## CoCu₂ (space group No. 225), (111) surface, 12.8 Å thin film
PBEsol results
remark: doubtful: it includes the strain energy of another functional's geometry
surface energy: -1.7 J/m²

## MoReS₄, neutral S vacancy (V_{S}) (next to 2 Mo and 1 Re) in a sheet, 36-atom host supercell, chemical potentials taken from the elemental phases
MACE-MPA-0 (machine-learned potential) results
defect formation energy: 2.5 eV

## InTiF₄ (space group No. 215), (110) surface, 7.3 Å thin film
PBE results
distance between the film's outermost nuclei: 5.836 Å

## HfSiC₂ (space group No. 160), neutral Si on the C site (Si_{C}) (next to 3 Hf and 1 Si), 28-atom host supercell, chemical potentials taken from the elemental phases
WC results
remark: doubtful: it includes the strain energy of another functional's geometry
defect formation energy: 2.1 eV

## Ga₂Al₂AsP₃ (space group No. 6)
LDA results
energy of mixing from GaAlAs2 and GaAlP2 in the Pmc21 structure: 3.662 meV/atom

## spinel CdCr₂Se₄ (space group No. 227), Ti substitutional on Cr (Ti_{Cr}), doped with 12.5% titanium
r2SCAN results
net spin moment of the cell: 22 μB
largest spin moment on one atom: 3.206 μB

## K₂NaAlAs₂ (space group No. 72), (010) surface, 22.7 Å thin film
HSE06@PBE results
calculated smallest direct gap: 1.576 eV

## CdZnSSe (space group P3m1), (11-20) surface, 4.0 Å film
PBE0@PBE results
calculated smallest direct gap: 4.254 eV
measured: Cd0.5Zn0.5S0.5Se0.5 (wurtzite, P63mc): band gap = 2.43 eV (film, 300 K, optical transmission)

## Zn2SSe (space group P3m1), (11-20) surface, 5.8 Å film
LDA results
electron affinity: 3.6 eV

## eta-AuSn₄ (space group No. 68), (001) surface, 6.7 Å thin film
PBE results
work function: 4.0 eV

## ScAl₃N₄ (space group No. 221)
HSE06 results
calculated widest gap near the Fermi level: 3.465 eV
calculated gap between filled and empty levels: 3.465 eV

## WMoAl₁₀ (space group No. 149), neutral Al vacancy (V_{Al}) (site 5 of 5), 36-atom host supercell, chemical potentials taken from the elemental phases
r2SCAN results
remark: doubtful: it includes the strain energy of another functional's geometry
defect formation energy: 2.2 eV

## B2 CoFe (space group No. 221), (110) surface, 9.9 Å thin film
PBEsol results
mean distance to the nearest neighbour: 2.387 Å
distance between the film's outermost nuclei: 7.971 Å
shortest distance between two atoms: 2.326 Å

## Ga₆PNAs₃Sb (space group No. 8)
r2SCAN results
remark: doubtful: it includes the strain energy of another functional's geometry
energy of mixing from Ga6P2As3Sb and Ga6N2As3Sb in the Cm structure: -7.067 meV/atom

## HfTiGe₂ (space group No. 38)
PBEsol results
lattice constant a: 7.479 Å
lattice constant b: 3.802 Å
lattice constant c: 4.774 Å
density: 9.091 g/cm³
mean distance to the nearest neighbour: 2.638 Å
shortest distance between two atoms: 2.606 Å

## double perovskite Cs2AgInF6 (space group Fm-3m), (110) surface, 6.4 Å film
HSE06@PBE results
electron affinity: 3.3 eV

## NiAs-type NiTe
r2SCAN results
energy of formation: -0.1 eV per atom
measured: formation enthalpy = -0.184 eV/atom (hexagonal, 298 K)

## PtNiGeSi (space group P21/m)
PBE results
volume: 15 Å³ per atom

## Ta₂AsP (space group No. 44), (010) surface, 6.8 Å thin film
PBE results
mean distance to the nearest neighbour: 2.523 Å
distance between the film's outermost nuclei: 5.678 Å
shortest distance between two atoms: 2.484 Å

## ZrTiSi2 (space group P21/m), (010) surface, 5.5 Å film
revPBE results
density of states within about 0.2 eV of the Fermi level: 0.516 states/eV per atom

## HgZnSeTe (space group No. 160)
PBE results
bulk modulus: 42 GPa

## δ-WN (space group P-6m2), (11-20) surface, 5.7 Å film
LDA results
work function: 4.7 eV
measured: WN (phase not stated): work function = 5 eV

## HfPtS₄ (space group No. 10), two-dimensional crystal, 1 monolayer
PBE+D3(BJ) results
remark: doubtful: the cell's symmetry or starting geometry may have kept it from a lower structure
ionization potential: 6.0 eV

## AlCl3 (space group C2/m), sheet, 1 layer
PBE+D3(BJ) results
mean distance to the nearest neighbour: 2.332 Å
height between the outermost atoms: 2.671 Å
lattice constant a: 5.943 Å

## InGaAlN₃ (space group No. 4), (100) surface, 9.8 Å thin film
LDA results
electron affinity: 4.3 eV

## TiMoSi₂ (space group No. 31), (100) surface, 4.0 Å thin film
PET-OMat-S (machine-learned potential) results
surface energy: 1.9 J/m²

## Al (space group No. 225), (111) surface, 9.3 Å thin film
WC results
remark: doubtful: it includes the strain energy of another functional's geometry
surface energy: 1.0 J/m²
measured: Al (Fm-3m): mean surface energy = 0.98 J/m² (solid-vapor surface)

## V₄Co₄SnSi₃ (space group No. 215)
PBE results
remark: doubtful
static permittivity: 46

## MoSeTe (space group No. 186), two-dimensional crystal, 2L
LDA+SOC results
calculated band gap: 0.6 eV

## Ta₂O₅ (space group No. 65)
LDA results
volume: 14 Å³ per atom
measured: Ta2O5 (Pmmm): volume = 12.73 Å³/atom (diffraction)

## RuNi₂Si₆ (space group No. 164)
PBEsol results
lattice constant a: 3.845 Å
lattice constant c: 9.557 Å

## wurtzite CuI (space group P63mc), (10-10) surface, 10.9 Å film
PBEsol results
ionization potential: 4.6 eV
measured: CuI (F-43m): ionisation energy = 6 eV (photoemission threshold)